CsHf2O6Sc (space group Imm2), temperature: 300 | Boltzmann equation in r²SCAN | lattice thermal conductivity (κ_xx + κ_yy + κ_zz)/3 at 300 K in r2SCAN: 3.91 W/mK | r2SCAN BTE phonon thermal conductivity κ_ph in the direction of poorest heat conduction at 300 K: 0.65 W/mK | max/min LTC anisotropy at 300 K (DFT-r2SCAN + BTE): 8.80 | mean fractional phonon linewidth at T = 300 K from r²SCAN Boltzmann transport calculations: 1.8 % | relative coherence contribution to the lattice thermal conductivity at 300 K (BTE, r2SCAN): 7 %
h-BN | HSE06 | calculated minimum vertical gap between the valence and conduction bands: 4.97 eV; vs lab value: BN (hexagonal (h-BN), P63/mmc): smallest direct gap 6.45 eV (film, doped, 300 K, photocurrent excitation spectroscopy)
As2PdRa (space group Cmcm) | r²SCAN+rVV10 | calculated density: 8.23 g/cc | E_hull (compound itself excluded from the hull): -7 meV atom⁻¹ | cohesive energy: 3.90 eV atom⁻¹ | DOS(E_F): 0.30 per eV per atom
Cs2O3Pb2 (space group I2_13) | r²SCAN, static, by perturbation theory | powder average of the second-order non-linear coefficient d at zero frequency: 1.13 pm/V | largest static nonlinear optical coefficient d for parallel polarisations: 1.54 pm/V
BiLaO6W (space group Pc) | r2SCAN | calculated density: 8.26 g/cc | E_hull (compound itself excluded from the hull): 32 meV atom⁻¹ | cohesive energy: 6.00 eV atom⁻¹
BiF7Tl2 (space group Cm) | r2SCAN | net spin moment: 0.00 μB per atom
O7P2Zn2 (space group C2/c) | r²SCAN+rVV10 | net spin moment: 0.00 μB per atom
Ca2PbCl6 (space group Pnnm) | PBEsol | calculated density: 3.21 g/cc
Sr2TaReO6 (space group Fm-3m), wavelength: 633, thickness: 10 | PBEsol, for the best-conducting or the mean polarisation | lowest plasmon resonance energy (max-conductivity or avg. polarization): 1.22 eV
AgCl6Nb (space group C2) | HSE06 | calculated E_g: 2.15 eV
O5V2 (space group Cmm2) | HSE06 | calculated E_g: 2.90 eV; vs lab value: O5V2 (orthorhombic, Pmmn): band gap 2.24 eV (semiconducting state, below transition temperature)
BaS2Sb2Se2 (space group P-1) | r2SCAN | optical permittivity ε_opt: 7.96 | lowest zone-center optical phonon frequency: 22 cm⁻¹ | highest zone-centre vibrational frequency including the LO shift: 388 cm⁻¹